Calculated properties

Al2GaP3 (I-4m2) (uniaxial [001] strain of -0.8%) was studied in PBE0@PBE (remark: doubtful: the k-mesh, or the interpolation on it, may be too coarse), where its calculated band gap equals 2.82 eV.

cubic double perovskite lead magnesium tungstate was studied in vdW-DF2, where its volume equals 13.8 Å³/atom. Experiment gives Pb2MgWO6 (Pnma) a volume of 12.88 Å³/atom (diffraction).